Calculated properties

Task: estimate the DFT-PBEsol result for the (10-10) surface of SiC (space group P63/mmc) (7.4 Å film).
Answer: mean nearest-neighbour (NN) spacing 1.986 Å, film thickness measured between the outermost atomic centers 6.380 Å and minimum atomic pair distance r_min 1.960 Å

Task: estimate the DFT-PBE result for the (101) surface of ThCr2Si2-type LaCo2P2 (space group I4/mmm) (7.1 Å film).
Answer: electron work function 4.2 eV

Task: estimate the DFT-PBE result for a (110) slab of Li2AgSn (space group Fm-3m, #225) (4.5 Å slab) (remark: doubtful: it includes the strain energy of another functional's geometry).
Answer: γ_surf 0.5 J m-2

Task: estimate the MACE-MPA-0 (machine-learned potential) result for CaCdZn2O4 (space group Amm2).
Answer: formation energy per atom -1.8 eV per atom

Q: What does PBE+D3(BJ) give for a neutral Se-on-S antisite (site 4 of 5) in W4MoS5Se5 (space group Cm) (30-atom cell, from the pure elements)?
A: The E_form is 0.6 eV.

Q: What does DFT (LDA) give for Cu2BrCl (space group P-4m2, #115)?
A: The average volume per atom is 20 Å³ per atom.

Q: What does DFT-PBEsol give for iron incorporated on the gallium sublattice in GaAl3N4 (space group P3m1, #156) (1 of 4 replaced)?
A: The lattice parameter a is 3.130 Å, the c is 10.09 Å, the avg. dopant–NN distance (4 neighbors) is 1.946 Å and the change in cell volume per atom is 0.086 %.

Q: What does MACE-MPA-0 (machine-learned potential) give for MgCdZn2O4 (space group I4/mmm, #139)?
A: The G_VRH is 60.53 GPa, the Young's modulus E in the Hill approximation is 160.0 GPa and the frequency of the highest optical mode at Γ in the computed cell is 497.9 cm^-1.

Q: What does DFT-PBE give for chlorine incorporated on the carbon sublattice (next to 3 Hf and 3 W) in Hf2W2C3 (space group R-3m, #166) (1 of 12 replaced)?
A: The substitution energy is 3.2 eV.

Task: estimate the DFT-PBEsol result for a (111) surface slab of Cd (cadmium) (thickness of about 13 Å, with substitution of the outermost Cd by Sn) (remark: doubtful).
Answer: electronic DOS in a window of about ±0.2 eV centered on the Fermi energy 0.442 states/eV per atom

Q: What does DFT (LDA) give for a neutral titanium-site vacancy in rutile titanium dioxide (space group P42/mnm, #136) (-1% biaxial strain in the (001) plane, 48-atom supercell) (remark: doubtful)?
A: The net spin magnetization integrated over the cell is 0.359 μB and the maximum site-projected spin moment is 0.041 μB.

Task: estimate the SevenNet-0 (machine-learned potential) result for Al4Ni3Ag (space group R-3m, #166).
Answer: Debye temperature Θ_D from the average sound velocity 352.9 K

Q: What does DFT (LDA) give for CaAg2P2 (space group I4/mmm) (remark: doubtful: it includes the strain energy of another functional's geometry)?
A: The formation energy per atom is -0.4 eV per atom.

Task: estimate the DFT-PBE result for a neutral S-on-Mo antisite in a sheet of MoW2S6 (36-atom cell).
Answer: electron affinity (EA) 4.7 eV

Task: estimate the DFT (LDA) result for a two-dimensional (2D) nanosheet of BiSb5Se3Te6 (space group Cm, #8) (layer number N = 1) (remark: doubtful: it includes the strain energy of another functional's geometry).
Answer: formation energy per atom -0.1 eV per atom

Task: estimate the r²SCAN+D3(BJ) result for a (11-20) slab of CdZn3O4 (space group P3m1, #156) (5.0 Å slab) (remark: doubtful: it includes the strain energy of another functional's geometry).
Answer: γ_surf 1.1 J m-2

Task: estimate the RPBE result for a (10-10) slab of hcp cobalt (space group P63/mmc, #194) (12.8 Å slab).
Answer: net magnetization 1.6 Bohr magnetons per atom

Task: estimate the MACE-MPA-0 (machine-learned potential) result for vanadium incorporated on the molybdenum sublattice (site 2 of 2) in MoN (molybdenum mononitride) (space group P63/mmc, #194) (1 of 16 replaced).
Answer: substitution energy -1.2 eV

Task: estimate the RPBE result for a (100) slab of Ir2NiSi6 (space group Immm, #71) (3.9 Å slab).
Answer: electron work function 4.5 eV

Task: estimate the DFT-PBEsol result for a (11-20) slab of CoFe (space group R-3m, #166) (7.4 Å slab) (remark: doubtful).
Answer: electronic DOS in a window of about ±0.2 eV centered on the Fermi energy 1.167 states/eV per atom and spin polarization near the Fermi level -66.44 %

Task: estimate the RPBE result for alpha-quartz GeO2 (space group P3221).
Answer: average electron effective mass 0.43 m_0

Task: estimate the PET-OMAD-S (machine-learned potential) result for a (010) slab of Ti3MoN2 (space group Imm2, #44) (4.1 Å slab).
Answer: γ_surf 1.9 J m-2

Task: estimate the GLLB-SC result for the (100) surface of Ge4Si (space group C2/m) (5.8 Å film, hydrogen-capped).
Answer: calculated VBM–CBM gap 2.4 eV
Experimentally, bulk Ge0.8Si0.2 (diamond, random alloy, Fd-3m) has a band gap of 0.85 eV (300 K).

Q: What does DFT-r2SCAN give for TiNbW2Al12 (space group I4/mmm)?
A: The electronic DOS in a window of about ±0.4 eV centered on the Fermi energy is 0.267 states/eV per atom and the formation energy referenced to the P4/mmm phases of TiWAl6 and NbWAl6 is -4.333 meV atom⁻¹.